DFT results

## BaSrCdMoO6 (F-43m)
r²SCAN results
lowest optical phonon at the zone centre (negative if imaginary): -154.7 cm⁻¹
mean electronic relative permittivity: 4.665
long-wavelength refractive index (mean over directions): 2.160
birefringence (extraordinary less ordinary index): 0.000

## orthorhombic germanium (Cmcm)
Tersoff (force field) results
volume: 23 Å³/atom
measured: Ge (Fd-3m): volume = 22.64 Å³/atom (298 K, diffraction)

## Rb2ZrClI3Br2 (Cm), +2% uniaxial strain along [001]
PBEsol results
lowest optical phonon at the zone centre (negative if imaginary): 17.99 cm⁻¹
mean electronic relative permittivity: 3.922
long-wavelength refractive index (mean over directions): 1.980

## monoclinic BaHfO$_{8}$P$_{2}$ (C2/m), +1.5% uniaxial strain parallel to [001]
GAM results
mean electronic relative permittivity: 2.928
long-wavelength refractive index (mean over directions): 1.711